wurtz-stannite CdAg2SiS4 by r2SCAN => calculated minimum direct band gap 1.52 eV [expt.: band gap = 2.56 eV (powder, diffuse reflectance)]
Hg2Ge2AsP3(001) surface [No. 5] by r2SCAN => surface formation energy 0.6 J/m2
BiTi2 [No. 139] by PBEsol => calculated density 8.54 g/cm3, signed distance to the hull of all other phases (positive above) 22 meV atom⁻¹, density of states at the Fermi level 1.20 per eV per atom
ZnSb2O6 [P42/mnm] by HSE06 => aa component of the lattice thermal conductivity tensor at room temperature (phonon Boltzmann equation, DFT-HSE06) 19.73 W/(m·K), bb component of the lattice thermal conductivity tensor at room temperature (BTE with HSE06 force constants) 19.73 W/(m·K), BTE-predicted c-direction phonon thermal conductivity κ_ph at room temperature in HSE06 19.91 W/(m·K), HSE06 BTE mean free path Λ_50 at 50% thermal conductivity accumulation at room temperature 71.5 nm, HSE06-BTE average κ_lat at room temperature with no isotope scattering 20.31 W/(m·K), four-phonon scattering fraction for heat-carrying phonons at room temperature (BTE, HSE06) 5.8 %
Ni3HfGe2 [No. 12] by r2SCAN (remark: the magnetic order is undecided) => largest atom-resolved magnetic moment 0.22 μ_B, magnetization 0.00 T, magnitude of the spin polarization at the Fermi level 0.00 %, lowest energy among non-FM spin configurations, referenced to FM -2 meV per magnetic atom
Cd2Na13(113) surface [No. 2] by r2SCAN+rVV10 => surface formation energy 0.3 J/m2
GaHg2CuS4(010) surface [No. 8] by r2SCAN => ionisation energy 5.1 eV
Zn3MgS4 [No. 215] by r2SCAN => optical dielectric constant calculated with r2SCAN 4.97